Compound, Space group, System, Method, Remark, Theoretical lowest direct bandgap [eV], expt.
galena (lead sulphide), -, "(001) face, 5.9 Å film", HSE06@PBE, -, 2.303, "bulk PbS (rocksalt, Fm-3m): smallest direct gap = 0.41 eV (300 K, direct)"
rock-salt CsCl, Fm-3m, "(001) surface, 3.4 Å film", PBEsol+D3(BJ), -, 4.555, bulk CsCl (Pm-3m): band gap = 8.3 eV
(0001) stannic oxide surface, #154, 8.4 Å film, r2SCAN meta-GGA, -, 2.433, "bulk SnO2 (tetragonal, P42/mnm): band gap = 3.6 eV"
(110) antifluorite disodium selenide surface, -, 19.4 Å film, HSE06@PBE, -, 2.842, -
(100) ordered GeS0.75Se1.25 surface, #5, 5.1 Å film, PBE0@PBE, -, 3.209, -
(10-10) AsGa6P2Sb3 surface, #157, 6.2 Å film, GGA-PBE, -, 0.953, -
(010) Ge5Si surface, #44, "6.0 Å film, hydrogen-capped", HSE06@PBE, -, 2.113, -
(11-20) ordered In0.5Ga0.5As surface, #156, 4.1 Å film, r²SCAN0, -, 3.317, "bulk In0.5Ga0.5As (alloy, F-43m): band gap = 0.75 eV"
(11-20) ordered In0.2Ga0.6Al0.2P surface, #160, 7.8 Å film, HSE06 hybrid DFT, -, 2.375, -
(110) chalcopyrite N2NaP surface, -, 10.5 Å film, r2SCAN meta-GGA, -, 3.663, -
NaLiSe, F-43m, "(110) surface, 9.2 Å film", HSE06@PBE, "doubtful: the cells may differ in a second way, such as a distortion that only some of them made, so their differences needn't come from the stated change", 3.154, -
GST-124, #160, "two-dimensional crystal, 1 layer", r²SCAN+rVV10, -, 0.618, -
scheelite-type lead(II) tungstate, -, -, DFT-LDA, -, 3.118, band gap = 4.7 eV (thermoluminescence and photocurrent)
1T-HfS2, P-3m1, "sheet, 1 layer", DFT-LDA, -, 1.869, -
(010) monoclinic hafnium dioxide surface, #14, 7.8 Å film, GGA-PBE, -, 1.864, "bulk HfO2 (monoclinic, P21/c): smallest direct gap = 5.61 eV (powder, 300 K, diffuse reflectance)"
(11-20) CaSb2Zr surface, #166, 8.4 Å film, PBE+rVV10L, doubtful: the gap is so narrow that the bands may be crossed or inverted, 0.071, -
Ruddlesden–Popper KLaO4Ti, -, -, HSE06 hybrid DFT, -, 4.180, band gap = 4.09 eV (powder)
(100) theta-aluminium oxide surface, -, 11.6 Å film, HSE06 hybrid DFT, -, 6.224, "bulk Al2O3 (sapphire, R-3c): band gap = 9.0 eV"
(11-20) LiNbO3-type lithium metatantalate surface, -, 10.4 Å film, r2SCAN meta-GGA, -, 3.872, bulk LiTaO3 (R3c): smallest direct gap = 4.9 eV (298 K)
Hf3O8Si, #65, -, PBE0@PBE, -, 5.384, -
(110) γ''-iron mononitride surface, -, 6.0 Å film, r2SCAN meta-GGA, doubtful, 0.262, -
lead dibromide, #186, "two-dimensional crystal, 2 layers", HSE06@PBE, -, 3.607, bulk PbBr2 (Pnma): band gap = 4.23 eV (from exciton spectrum)
(010) ordered Sn0.25Si0.75 surface, #42, "9.6 Å film, hydrogen-capped", r2SCAN meta-GGA, -, 1.167, -
2H-WSSe, P63mc, "sheet, 3 layers", DFT-LDA, -, 0.611, "WSSe (alloy, P63/mmc): optical gap = 1.77 eV (1 layer, micro-photoluminescence peak)"
FeAsCl, Pmn21, "(010) surface, 5.7 Å film", GGA-PBE, doubtful: the gap is so narrow that the bands may be crossed or inverted, 0.286, -
ordered W0.5Mo0.5Se2, #8, "two-dimensional crystal, 2 layers", r²SCAN+D3(BJ), -, 1.529, "bulk W0.5Mo0.5Se2 (alloy, P63/mmc): smallest direct gap = 1.56 eV (optical absorption at room temperature)"
In3Al2P2As3, Cm, "(010) surface, 4.1 Å film", r2SCAN meta-GGA, -, 2.307, -
BiBrCdS2, #12, -, DFT-LDA, -, 1.566, -
(110) chalcopyrite copper aluminum sulfide surface, #122, 5.6 Å film, r2SCAN meta-GGA, -, 1.575, "bulk CuAlS2 (chalcopyrite, I-42d): band gap = 3.5 eV"
La2P2TeZn, #187, -, HSE06@PBE, -, 2.425, -
O5PTa, -, "thin film exposing the (100) face, about 10 Å thick (on the ordered crystal's own axes)", HSE06@PBE, -, 4.685, -
(100) Nb2S5 surface, #5, 15.6 Å film, r2SCAN meta-GGA, -, 0.966, -